Computed values

Crystal  Space group  System  Theory  Remark  Result  measured
barium stannate  No. 148  under an applied pressure of 10 GPa  HSE06  -  calculated minimum direct band gap 5.238 eV  BaSnO3 (cubic perovskite, Pm-3m) at ambient pressure: smallest direct gap 3.5 eV (approximate)
MoS4Se2V2  No. 156  -  vdW-DF-cx  -  magnetic moment 0.17 Bohr magnetons per atom  -
Mn2Ni6Pt  No. 12  -  MS1  doubtful: it includes the strain energy of another functional's geometry  formation energy -0.18 eV per atom  -
Ag2CrPd9  No. 123  ferromagnetically ordered  PBEsol  doubtful  magnetic moment 0.24 Bohr magnetons per atom  -
MgAu2CoC  P4/mmm  on the lattice of MgRh2CoC  HSE06  -  C44 -2.66 GPa; maximum spin magnetic moment on a single atom 1.671 μB  -
Se4SnTa2  No. 12  -  WC  -  D(E) averaged from about 0.2 eV below to about 0.2 eV above EF 0.421 states/eV per atom  -
C17H22B10  No. 2  under an applied pressure of 1.5 GPa  rVV10  -  b 11.47 Å; mass per unit volume 1.368 g cm⁻³; mean distance to the closest neighbouring atom 1.169 Å; minimum distance from H to its nearest neighbors 1.084 Å; largest H–ligand distance in the first coordination shell 1.189 Å  C17H22B10 (P-1): a = 6.971, b = 11.76, c = 12.98 Å (single crystal, 293 K, single-crystal X-ray diffraction, on the paper's own axes)
Co4GaNi3  No. 139  (001)-plane biaxial strain: +0.5%  PBEsol  -  strain component in the direction normal to (001) -0.604 %  -
CoNiPt2  No. 2  -  r2SCAN  -  magnetic moment 0.91 Bohr magnetons per atom  -
As3Ge2PZn2  No. 38  -  WC  -  calculated energy band gap 0.00 eV  -
Sr2CoB2O6  C2/m  -  PBEsol  -  cell parameter a 8.944 Å; b 5.133 Å; cell parameter along the c axis 6.092 Å; mass per unit volume 4.748 g cm⁻³; mean distance to the closest neighbouring atom 1.663 Å; interaxial angle β in the conventional cell 118.4 °  -
Cs2I6Se  No. 225  -  WC  doubtful  hole eff. mass (directional harmonic avg.) 0.829 m_0  -
LaN4Sr5  No. 12  (100)-plane biaxial strain: +1%  PBEsol  -  volume 23.7 Å3/atom  -
Fe3Pt  No. 10  -  PBEsol  -  cell parameter a 2.583 Å; b 4.041 Å; cell parameter along the c axis 4.951 Å; mass per unit volume 11.92 g cm⁻³; mean distance to the closest neighbouring atom 2.478 Å; interaxial angle β in the conventional cell 102.2 °  -
nickel(II) oxide  No. 87  using the ZnO cell parameters  BLYP  -  D(E) averaged from about 0.2 eV below to about 0.2 eV above EF 0.858 states/eV per atom; spin polarization around the Fermi energy -92.52 %; maximum spin magnetic moment on a single atom 1.557 μB  unstrained NiO (phase not stated): ordered moment 1.9 μB (for Ni, antiferromagnetic ordered phase)
Mo3SSe5  No. 8  (001)-plane biaxial strain: -1.5%  GFN1-xTB (tight binding)  -  hole eff. mass (directional harmonic avg.) 1.582 m_0  -
Ga2InSe2Te  No. 156  (0001)-plane biaxial strain: -2%  evGW@r2SCAN  -  calculated energy band gap 1.78 eV  -
CdIr3La2Si4  No. 115  under an applied pressure of 1.5 GPa  PBEsol  -  volume 17.9 Å3/atom  -
Fe3In4Mn  No. 123  -  LDA  doubtful: it relaxed to a cell whose proportions differ from the given one's by over 8%  volume 14.7 Å3/atom  -
Hg2MgPb3Te6  No. 5  -  r2SCAN  -  formation energy -0.34 eV per atom  -
C7H4BrNO  P21  at 2 GPa  GW (G₀W₀@PBEsol)  -  calculated minimum direct band gap 4.692 eV  -
C6H4ClNO  No. 4  under an applied pressure of 1 GPa  HSE06+D3(BJ)  -  volume 10.8 Å3/atom  -
Fe2Ir  C2/m  -  PBEsol  -  cell parameter a 8.957 Å; b 2.791 Å; cell parameter along the c axis 6.226 Å; mass per unit volume 13.87 g cm⁻³; mean distance to the closest neighbouring atom 2.458 Å; interaxial angle β in the conventional cell 110.7 °  -
AsGa4NP2  No. 156  P3m1 ordered phase, 10% dissimilar pairs  r2SCAN  -  mass per unit volume 4.804 g cm⁻³; mean distance to the closest neighbouring atom 2.225 Å; cell parameter a 3.735 Å; cell parameter along the c axis 24.59 Å  -